PET-MAD-S 1.6 (machine-learned potential) predicts that hexagonal Zr5GaSn3 (space group P6_3/mcm) has a volume per atom of 21.5 A^3/atom. As measured, Zr5GaSn3 (P63/mcm) has a volume of 21.21 Å³/atom (diffraction).

DFT-PBEsol gives Sb substituting for Cr in a sheet of CrMn2O6 (1 in 4) a total spin magnetic moment of the cell of 31 μ_B and a maximum atom-resolved spin moment of 2.881 μ_B.

DFT-PBE predicts that the (11-20) surface of Al2NP (space group R3m) (3.5 Å film) has a VBM depth below vacuum of 5.87 eV.

DFT-r2SCAN gives O3-sodium cobalt oxide (space group R-3m) a volume per atom of 9.3 A^3/atom.

DFT-PBEsol gives the (010) surface of MgCdZn2Te4 (space group Cm) (11.0 Å film) an E_vac − E_CBM of 3.62 eV.

DFT (LDA) predicts that the CuPt-ordered InGaSb2(11-20) surface (6.6 Å thick film) has a N(E) within ~0.2 eV of E_F of 0.093 states/eV per atom.

DFT-PBE predicts that the cubic tantalum(001) surface (space group Im-3m) (11.5 Å thick film) has a work function φ of 3.83 eV. Measurements on it find a work function of 4.15 eV (single crystal, (001) face).

DFT (LDA) predicts that the (001) surface of WMo (space group Imma) (13.3 Å film) has a N(E) within ~0.2 eV of E_F of 0.695 states/eV per atom.

DFT (LDA) predicts that As_Se (site 2 of 4) in trigonal WMoSe4 (space group P-3m1) (As doping level: 4.17%) (remark: doubtful) has a theoretical largest energy gap near the Fermi level of 0.478 eV. In the lab, Mo0.5W0.5Se2 (monolayer, P63/mmc) shows an optical gap of 1.65 eV (monolayer, 12 K, photoluminescence).

HSE06@PBE predicts that the trigonal MgBeO2(11-20) surface (space group P3m1) (7.5 Å thick film) has a theoretical band gap E_g of 5.02 eV.

DFT-PBEsol predicts that monoclinic PdSeS (space group P2_1/c) has a unit cell dimension a of 5.582 Å, a cell parameter along the b axis of 5.683 Å and a unit-cell parameter c of 7.540 Å.

DFT-r2SCAN predicts that N substituting for O (site 2 of 3) in Zr3GeO8 (space group Cmmm) (1 in 16) has a total spin magnetic moment of the cell of 1 μ_B and a maximum atom-resolved spin moment of 0.625 μ_B.

LDA (VWN) predicts that the hexagonal hafnium nitride(10-10) surface (space group P6_3/mmc) (13.6 Å thick film) has a N(E) within ~0.2 eV of E_F of 0.342 states/eV per atom.

DFT-PBEsol predicts that Zn_Re in hexagonal close-packed rhenium (1 out of 36) has a substitutional energy of 0.93 eV.

DFT-PBE gives Sn_Zr (site 1 of 2) in rhombohedral HfZr4N5 (space group R-3m) (Sn doping level: 8.33%) a N(E) within ~0.4 eV of E_F of 0.311 states/eV per atom.

LAK gives monoclinic In2GaAl2P5 (space group Cm) a theoretical largest energy gap near the Fermi level of 2.011 eV and a theoretical E_LUMO − E_HOMO of 2.011 eV.

PW91 predicts that Sb_Te in trigonal tellurium (space group P3_121) (1 out of 27) has a theoretical E_LUMO − E_HOMO of 0.000 eV.

PBE+D3(BJ) predicts that a 2D slab of rhombohedral BiSbTe3 (space group R3m) (N = 2 layers) has a conduction-band effective mass of 0.09 mₑ.

SevenNet-0 (machine-learned potential) gives hexagonal RbAu5 (space group P6/mmm) a volume per atom of 23.1 A^3/atom. Measurements on it find a volume of 21.30 Å³/atom (diffraction).

DFT-PBEsol predicts that the CuAl2-type iron distannide(101) surface (10.2 Å thick film) (remark: not the ground state) has a net spin moment of 0.57 μ_B/atom.

PBE+D3(BJ) gives Bi2OS2 (space group P4/nmm) a unit cell dimension a of 3.948 Å, a unit-cell parameter c of 13.84 Å, a mass per unit volume of 7.668 g/cm^3, an average nearest-neighbor distance of 2.507 Å and a mean interlayer d-spacing of 13.84 Å. As measured, it has a = 3.961, c = 13.802 Å (tetragonal layered, CeOBiS2 type, 300 K, synchrotron powder XRD).

DFT-PBEsol gives tetragonal MoCuAl4 (space group I4/mmm) a unit cell dimension a of 6.154 Å, a unit-cell parameter c of 5.498 Å, a mass per unit volume of 4.266 g/cm^3, an average nearest-neighbor distance of 2.573 Å and an average distance between Cu and its 10 nearest neighbours of 2.609 Å.

DFT-PBEsol gives rhombohedral BST50 (space group R3m) a max. Γ phonon freq. (computed cell) of 788.6 cm-1.

DFT-HSE06 gives gallium antimonide a theoretical band gap E_g of 0.28 eV. Measurements on it find a band gap of 0.81 eV (zinc blende, 0 K, low-temperature photoluminescence).